{"formula": "Pb2AsVO6", "sg": "Pmm2", "xc": "GGA-PBE", "volume [Å³/atom]": 15}
{"formula": "HfTi3N4Cl4", "sg": "Cmm2", "xc": "PBE+D3(BJ)", "volume [Å³/atom]": 17}
{"formula": "Y2CuGa8", "sg": "P4/mmm", "case": "-0.5% uniaxial strain along [100]", "xc": "PET-MAD-S 1.6 (machine-learned potential)", "volume [Å³/atom]": 18}
{"formula": "PtSn4", "sg": "Ccce", "observed": "volume = 23.39 Å³/atom (diffraction)", "xc": "GGA-PBEsol", "volume [Å³/atom]": 23}
{"formula": "TlGaSeTe", "sg": "Fmmm", "case": "-1.6% uniaxial strain along [100]", "xc": "PET-OMAD-S (machine-learned potential)", "volume [Å³/atom]": 27}
{"formula": "B2 AgZn", "case": "under biaxial strain of +1% in the (001) plane", "observed": "unstrained AgZn (Pm-3m): volume = 15.72 Å³/atom (diffraction)", "xc": "r²SCAN", "volume [Å³/atom]": 16}
{"formula": "NaZnCO3F", "sg": "P-6m2", "xc": "MACE-MPA-0+D3(BJ) (machine-learned potential)", "volume [Å³/atom]": 12}
{"formula": "MgZnO2", "sg": "R-3m", "case": "+1% uniaxial deformation along [1-100]", "xc": "PET-OMAD-S (machine-learned potential)", "volume [Å³/atom]": 10}
{"formula": "Sn5MgO6", "sg": "P4mm", "xc": "PBE+D3(BJ)", "volume [Å³/atom]": 17}
{"formula": "MoSnS3Se", "sg": "Pm", "xc": "rVV10", "volume [Å³/atom]": 23}
{"formula": "AlB2-type HfB2", "sg": "P6/mmm", "observed": "volume = 9.90 Å³/atom (diffraction)", "xc": "GGA-PBEsol", "volume [Å³/atom]": 10}
{"formula": "marcasite ruthenium diphosphide", "observed": "volume = 14.42 Å³/atom (diffraction)", "xc": "r²SCAN", "volume [Å³/atom]": 15}